Simulation summary

TiGeSi2O8 [P3m1]
functional: LDA
calculated Eg^dir: 4.533 eV

cesium hexachloroplatinate(IV) [Fm-3m], uniaxial strain ∥ [001]: +1.5%
functional: GGA-PBE
D_calc: 3.739 g/cm3
avg. NN distance rNN: 2.663 Å
shortest Pt nearest-neighbour distance: 2.353 Å
longest Pt–neighbour distance in the first coordination sphere: 2.353 Å
⟨ε⊥⟩: -0.425 %
measured: unstrained Cs2PtCl6 (Fm-3m): density 4.197 g/cm³

LuIn3 [Pm-3m]
functional: r²SCAN
volume: 23.7 Å^3/atom
measured: volume 23.59 Å³/atom (diffraction)

ordered LuAs0.75P0.25 [Pm-3m]
functional: GGA-PBE
ΔEf: -1.49 eV atom⁻¹

Y2InN3 [P-3m1], uniaxial strain ∥ [0001]: -2%
functional: HSE06@PBE
calculated Eg: 1.80 eV

Cd3Hg2ZnTe6 [P3m1]
functional: r²SCAN
electron effective mass m*: 0.05 m₀

SbB5N6 [P3m1]
functional: GGA-PBEsol
density of states within about 0.4 eV of the Fermi energy: 0.138 states/eV per atom

tetragonal CsAuCl3 perovskite
functional: r²SCAN
lattice parameter a: 7.453 Å
c: 10.96 Å
D_calc: 4.761 g/cm3
avg. NN distance rNN: 2.611 Å
measured: a = 7.49, c = 10.87 Å (tetragonal perovskite superlattice)

WV3SeTe7 [Pm]
functional: rev-vdW-DF2
volume: 23.9 Å^3/atom

beta-stannous selenide, uniaxial strain ∥ [001]: +1.6%
functional: LDA
calculated Eg: 0.29 eV
measured: unstrained SnSe (orthorhombic, Pnma): band gap 0.9 eV

2H-WSe2 [P63/mmc], -2.25% biaxial strain in the (0001) plane, other dimensions held
functional: GFN1-xTB (tight binding)
remark: without LO-TO splitting
highest phonon wavenumber at q = 0 (without LO–TO splitting): 319 cm^-1
measured: unstrained WSe2 (P63/mmc): highest zone-centre phonon 310 cm⁻¹ (resonant Raman scattering)

ordered Ga0.75Al0.25As [Pm]
functional: PET-MAD-S 1.6 (machine-learned potential)
volume: 22.9 Å^3/atom

ordered Hf0.5Ti0.5SiC2 [P3m1], (0001)-plane biaxial strain: +3%
functional: vdW-DF-cx
volume: 12.9 Å^3/atom

ordered Sc0.5In0.5N [R-3m], (0001)-plane biaxial strain: -1%
functional: GGA-PBE
calculated Eg^dir: 2.353 eV

Pt2BeSi [Fm-3m]
functional: r²SCAN
ΔEf: -0.46 eV atom⁻¹

ordered InCl0.5Br0.5 [P4/mmm]
functional: revPBE
calculated Eg^dir: 1.184 eV